- ordered In0.75Ga0.25P0.25As0.75 (Amm2): PET-OMat-S (machine-learned potential) (remark: without LO-TO splitting) maximum zone-center phonon frequency (no LO-TO splitting) 280 cm⁻¹
- Ca3WO6 (C2/m): r2SCAN+rVV10 V/N 13.0 A^3/atom; vs experimental value: Ca3WO6 (P21/c): volume = 12.91 Å³/atom (diffraction)
- CrFeCoSn (F-43m): DFT (r2SCAN) (remark: doubtful: the cells may be in different spin or electronic states, so their differences needn't come from the stated change) electronic DOS in a window of about ±0.2 eV centered on the Fermi energy 0.669 states/eV per atom, average vF 2.870 10⁵ m/s, near-EF spin polarization 31.54 %, maximum local spin moment 3.105 Bohr magnetons
- In3Te4 (R-3m): HSE06+D3(BJ) electronic DOS in a window of about ±0.2 eV centered on the Fermi energy 0.175 states/eV per atom
- Pd (Fm-3m), +1.6% uniaxial strain along [111]: DFT (PBEsol) electronic DOS in a window of about ±0.2 eV centered on the Fermi energy 2.193 states/eV per atom, average vF 2.975 10⁵ m/s, ħω_p (directional average) 7.491 eV, ħω_p,ab 7.638 eV, ωp ∥ c 7.188 eV, product of resistivity and electron mean free path, averaged over directions 4.104 10⁻¹⁶ Ω m²; vs experimental value: unstrained Pd (Fm-3m): plasma energy = 6.5 eV (crystalline, Drude range up to 0.16 eV, damping 0.16 eV, optical), plasma energy = 5.5 eV
- Cs4H4TeSSe2 (Cm): DFT (PBEsol) θD from the mean sound velocity 104.2 K
- HfAlSe (P4/nmm): HISS bulk elastic modulus 117 GPa
- ordered GeS0.6Te0.4 (C2/m): SevenNet-l3i5 (machine-learned potential) bulk elastic modulus 46 GPa
- Ca4AsSeSCl (I-4m2): r2SCAN+D3(BJ) computed energy band gap 1.71 eV
- GaAlPN (Pmm2): AM05 electronic DOS in a window of about ±0.2 eV centered on the Fermi energy 0.090 states/eV per atom
- MgMoN2 (P63/mmc), +2% uniaxial strain along [0001]: TM strain-induced change in total energy 5.794 meV per atom, uniaxial normal stress (compression negative) 9.842 GPa
- wurtzite gallium monophosphide, +1.6% uniaxial strain along [11-20], other dimensions held: PET-MAD-S 1.6 (machine-learned potential) strain-induced change in total energy 2.445 meV per atom, uniaxial normal stress (compression negative) 2.367 GPa
- Co5Ni (P4/mmm): optB88-vdW (remark: doubtful: it includes the strain energy of another functional's geometry) E_f 0.01 eV per atom
- AcZn2PAs2N2 (Fmm2): AM05+SOC electronic DOS in a window of about ±0.4 eV centered on the Fermi energy 0.142 states/eV per atom
- Cu2Sn3 (P-3m1): DFT (r2SCAN) E_f 0.17 eV per atom
- Li2BaTe2 (I4/mmm): DFT (PBEsol) E_f -1.31 eV per atom